- Bi2FeAlO6 (#146): GGA-PBE (remark: doubtful) mean electron mass 5.11 m_e
- NbMnCo3Cu3 (#115): SevenNet-l3i5 (machine-learned potential) lowest optical phonon at the zone centre (negative if imaginary) 59.67 cm⁻¹
- LiMnAs (#129): GGA-PBEsol lattice constant a 3.679 Å, lattice constant c 6.353 Å, density 5.284 g/cm³, mean distance to the nearest neighbour 2.479 Å, shortest distance from Li to its first shell of neighbours 2.659 Å, longest distance from Li to its first shell of neighbours 2.845 Å; vs lab value: LiMnAs (LiMnP type, P4/nmm): density 4.02 g/cm³ (measured density)
- wurtzite InN (P63mc): GFN1-xTB (tight binding) elastic constant C44 22.85 GPa, Poisson's ratio (Hill average) 0.335, Vickers hardness (empirical estimate) 4.313 GPa, longitudinal speed of sound in a polycrystal 4.326 km/s, transverse speed of sound in a polycrystal 2.157 km/s, elastic Debye temperature 277.9 K; vs lab value: Vickers hardness 11.2 GPa, Debye temperature 660 K (wurtzite, calorimetric, calorimetry); InN (P63mc): C44 55 GPa (film, grazing-incidence inelastic x-ray scattering)